Crystal; Space group; Functional; Remark; Result; experiment
Nb2WTe4Se2; R3m; r2SCAN+rVV10; -; "nearest neighbours (W–Se) 2.59 Å; nearest neighbours (Nb–Te) 2.78 Å"; -
Bi₂WO₆; #136; r²SCAN; -; formation energy -1.72 eV/atom; Bi2WO6 (Pca21): formation enthalpy = -1441 kJ/mol, or -1.659 eV/atom (oxide-melt solution calorimetry)
NiPtTe4; P2/m; r2SCAN+rVV10; metallic, and in good metals electrons carry most of the heat; "bulk over shear modulus 1.76; longitudinal sound speed 3.33 km/s; transverse sound speed 1.90 km/s; mean sound speed 2.11 km/s; Debye temperature 218 K; minimum lattice thermal conductivity 0.48 W/(m K)"; -
BaLaAgS₃; #62; HSE; -; "computed least direct gap 2.67 eV; computed band gap with spin-orbit coupling 2.67 eV"; -